Simulation summary

thortveitite (Sc2Si2O7) (C2/m) by hybrid DFT (HSE06) -> computed band-gap energy 6.42 eV
ZrCuSnSb (P4/nmm) by DFT (PBE) -> magnetization M 0.00 Bohr magnetons per atom
K2Mg(CO3)2 (R-3m) by DFT (r2SCAN) -> mass per unit volume 2.81 g/cm3, signed distance to the hull of all other phases (positive above) -12 meV per atom, cohesive energy Ec 5.30 eV/atom; vs expt.: density 2.671 g/cm³ (single crystal)
NaI2O4F3 (C2/m) by hybrid DFT (HSE06) (remark: without LO-TO splitting) -> highest phonon wavenumber at q = 0 (without LO–TO splitting) 890 cm⁻¹
PuBr3-type DyCl3 by hybrid DFT (HSE06) (remark: 4f levels left out) -> computed band-gap energy 4.80 eV
fcc VH2 by DFT (PBEsol) -> volume per atom 6.0 Å³ per atom; vs expt.: volume 6.49 Å³/atom (diffraction)
CaCu2 (Imma) by PBEsol with the coupling to phonons -> linear specific heat coefficient 3.09 mJ/(mol K²)
NaTiVO5 (Cc) by DFT (r2SCAN) -> volume per atom 12.4 Å³ per atom
Lu4SeS4 (I4/m) by DFT (r2SCAN) -> enthalpy of formation -2.20 eV/atom
IrI2Cl (C2/m) by r2SCAN+rVV10 -> mean relative phonon linewidth at room temperature (dispersion-corrected r2SCAN) 0.9 %, lattice thermal conductivity anisotropy κ_max/κ_min at room temperature (dispersion-corrected r2SCAN) 8.0, κ-weighted median phonon MFP (r2SCAN, BTE, 300 K) 48.8 nm, direction-averaged phonon thermal conductivity of the isotopically pure crystal at room temperature from the Boltzmann transport equation with r2SCAN 5.25 W m⁻¹ K⁻¹, 4-phonon to total scattering rate ratio for heat-carrying modes (phonon BTE, r2SCAN, 300 K) 6 %, lattice thermal conductivity along the most conductive direction at room temperature (dispersion-corrected r2SCAN) 8.4 W m⁻¹ K⁻¹
LiCuMgTe2 (P3m1) by r2SCAN+rVV10 -> computed band-gap energy 1.18 eV
ZnFe7O8 (P-1) by harmonic phonons (r2SCAN+U, with PBEsol+U's Born charges) -> minimum Γ-point optical phonon frequency using r2SCAN with a Hubbard U correction (imaginary modes negative) 133 cm⁻¹, r2SCAN+U wavenumber of the highest optical mode at Γ excluding the non-analytical term 520 cm⁻¹, minimum phonon frequency over cell-doubling q-points calculated with r2SCAN+U (negative values indicate imaginary modes) 88 cm⁻¹, wavenumber of the largest imaginary mode at the r²SCAN+U level (written as negative, 0 if absent) 0 cm⁻¹, phonon ω_max (r2SCAN+U) 562 cm⁻¹, ⟨ωph⟩ (r2SCAN+U) 284 cm⁻¹
MgIn2Se4 (P-42m) by DFT (r2SCAN) -> mass per unit volume 4.71 g/cm3, signed distance to the hull of all other phases (positive above) 9 meV per atom, cohesive energy Ec 3.30 eV/atom
Y4Se5 (I4/m) by r2SCAN, from the optical spectrum -> plasma frequency ωp of the free electrons 3.84 eV
AcAlGe2 (P-3m1) by DFT (r2SCAN) -> enthalpy of formation -0.57 eV/atom
monoclinic ZnWO4 by r2SCAN+rVV10 -> magnetization M 0.00 Bohr magnetons per atom
Ti3In (Pm-3n) by DFT (PBEsol) -> mass per unit volume 6.18 g/cm3, Fermi-level density of states 1.19 per eV per atom
RbBr2 (C2/m) by r2SCAN+rVV10 (remark: without LO-TO splitting) -> highest phonon wavenumber at q = 0 (without LO–TO splitting) 206 cm⁻¹
SrMg5SbAs3 (P3m1) by r2SCAN+rVV10 -> volume per atom 24.1 Å³ per atom
BaSnGe3O9 (P-6c2) by DFT (r2SCAN) (remark: without LO-TO splitting) -> highest phonon wavenumber at q = 0 (without LO–TO splitting) 916 cm⁻¹; vs expt.: highest zone-centre phonon 904 cm⁻¹ (powder, Raman)
CsLiHf2S5 (C2/m) by hybrid DFT (HSE06) -> computed band-gap energy 2.48 eV
NiS (P4/nmm) by r2SCAN+rVV10 -> enthalpy of formation -0.34 eV/atom; vs expt.: NiS (millerite, R3m): formation enthalpy -82 kJ/mol (298.15 K)
ThRh2Pb (Fm-3m) by DFT (PBEsol) -> mass per unit volume 13.37 g/cm3, Fermi-level density of states 0.80 per eV per atom
Nb2O4IBr (Pm) by r2SCAN+rVV10 -> computed band-gap energy 0.94 eV